crystal & symmetry & case & theory & remark & result & measured \\
\hline
ordered ZnIn$_{0.5}$Ga$_{1.5}$O$_{4}$ & R$\bar{3}$m & - & DFT (LDA) & - & average electron effective mass 0.23 mₑ & - \\
Fe3CoPtNi & P4mm & - & DFT (r2SCAN) & - & average volume per atom 12 Å³/atom & - \\
InCu$_{7}$O$_{4}$ & P2/m & - & HSEsol & - & theoretical band gap 0.9 eV & - \\
ordered GaTe$_{0.25}$Se$_{0.75}$ & P3m1 & +1% strain applied along the [0001] axis & PBE+D3(BJ) & - & average electron effective mass 0.09 mₑ & - \\
Cd8S5Se3 & P3m1 & - & DFT-PBE & - & theoretical band gap 0.6 eV & - \\
rock-salt NaBr & Fm$\bar{3}$m & - & GW (G₀W₀@LDA) & - & theoretical minimum vertical band gap 6.548 eV & band gap 7.1 eV \\
CoNi$_{3}$GeSi$_{3}$ & Pm & - & GFN1-xTB (tight binding) & doubtful: it relaxed to a cell whose proportions differ from the given one's by over 8%; without LO-TO splitting & highest phonon wavenumber at q = 0 (without LO–TO splitting) 346 cm⁻¹ & - \\
TaAl$_{2}$ & P6$_{2}$22 & under 4 GPa & MACE-MPA-0 (machine-learned potential) & - & average volume per atom 16 Å³/atom & - \\
SrHf$_{5}$ & P2/m & +0.75% strain applied along the [010] axis & DFT-PBEsol & - & average volume per atom 24 Å³/atom & - \\
MnFeP$_{2}$ & Pmn2$_{1}$ & - & DFT (r2SCAN) & - & mean density of states in a window of roughly ±0.4 eV centred on E$_{F}$ 0.583 states/eV per atom; spin polarization ratio near the Fermi energy -46.19 %; largest local spin magnetic moment μ$_{spin}$ 1.108 Bohr magnetons & - \\
wurtzite MgS & - & - & PET-MAD-S 1.6 (machine-learned potential) & - & polycrystalline shear modulus in the Voigt-Reuss-Hill approximation 19.70 GPa; E$_{VRH}$ 53.06 GPa; C$_{11}$ 87.32 GPa; C$_{12}$ 47.67 GPa; C$_{13}$ 41.29 GPa; C$_{33}$ 85.01 GPa & - \\
YPbPS & P4/mmm & - & DFT-PBE & - & bulk elastic modulus 70 GPa & - \\
Ti$_{3}$Co$_{3}$SnSi$_{2}$ & P$\bar{6}$2m & - & DFT-PBEsol & - & average volume per atom 14 Å³/atom & - \\
SrFe2P4O14 & P-1 & spins ferromagnetic & PBEsol0 & - & largest local spin magnetic moment μ$_{spin}$ 4.095 Bohr magnetons & - \\
ordered Hg$_{0.5}$Zn$_{0.5}$S & P3m1 & ε$_{biax}$ = +2% in the (11$\bar{2}$0) plane & Stillinger-Weber (force field) & - & energy difference ΔE with respect to the unstrained lattice 6.558 meV atom⁻¹; mean in-plane stress σ$_{∥}$ (positive = tensile) 2.235 GPa & - \\
MgCd$_{2}$Se$_{2}$Te & P3m1 & - & DFT (LDA) & - & m$_{h}$* (harmonic average over directions) 0.208 mₑ & - \\